4H-ZnS (space group P63mc) by DD-RSH-CAM with spin-orbit coupling => calculated band gap 4.15 eV [measured: band gap = 3.85 eV (4H)]
(1 0 1)-oriented CuZr₄P surface (space group P4/mcc, No. 124) by r²SCAN => work function φ 3.43 eV
NiZr₂Si (space group Amm2, No. 38) by r²SCAN => modulus of rigidity (G) 66 GPa, tensile modulus 171 GPa
Sr₂Sb₂O₇ (space group Imma, No. 74) by HSE06 => static dielectric constant 13.8
As₂Te₂S (space group R-3m, No. 166), start: r²SCAN by GW (G₀W₀@r2SCAN) => calculated band gap 0.94 eV
alpha-VNaO₃, temperature: 300 by Boltzmann equation in the hybrid HSE06 => mode-averaged relative phonon linewidth ⟨Γ/ω⟩ (HSE06 + BTE, 300 K) 8.46 %
InY₂ (space group P6₃/mmc, No. 194), wavelength: 633, thickness: 10 by r2SCAN, for the best-conducting or the mean polarisation (remark: above a zero of ε1 at 1.06 eV that is too damped to count) => ħω_p of the lowest plasmon (most conductive polarisation or polarisation average) 12.90 eV
Ga₂PbO₄ (space group Ama2, No. 40) by fully quasi-harmonic phonons in HSE06 (with r2SCAN's k-mesh correction) => average linear thermal expansion coefficient at 300 K (HSE06, full QHA) 6.5 10⁻⁶/K
Mn₂ErGe₂ (space group I4/mmm, No. 139) by r²SCAN => bulk modulus B_0 87 GPa
In₅TlSe₇ (space group P2₁/m, No. 11) by r2SCAN+rVV10 => average volume per atom 26.1 Å3/atom [measured: volume = 25.80 Å³/atom (diffraction)]
Ni₂CoMg₄C₅ (space group P-1, No. 2), gap: own, wavelength: 193, period: 100, width: 30, height: 150 by r2SCAN+rVV10, with independent particles => Re(ñ) of the film at 193 nm 1.78, k (film, λ = 193 nm) 1.28
RuCaO₄ (space group Pbcn, No. 60) by r²SCAN => formation energy per atom -1.82 eV/atom
O3-TiNaO₂ by r2SCAN, for the best-conducting or the mean polarisation => ħω_p of the lowest plasmon (most conductive polarisation or polarisation average) 2.00 eV
Ca2ZnN2 (space group I4/mmm) by HSE06 with spin-orbit coupling, on the junction's k-mesh => calculated band gap of the junction material with spin-orbit coupling 1.63 eV
V₄CaO₆ (space group C2/c, No. 15), temperature: 300 by HSE06 => HSE06-BTE ratio of four-phonon to total scattering for heat-conducting modes at T = 300 K 5.5 %, Λ_50 at 300 K (phonon BTE, HSE06) 19.3 nm
SbSe2 (space group C2/m) by PBEsol, with the gap widened to HSE06's => electronic dielectric constant with a scissor shift to the HSE06 band gap 14.6, static relative permittivity ε_r with the bandgap opened to match HSE06 77.5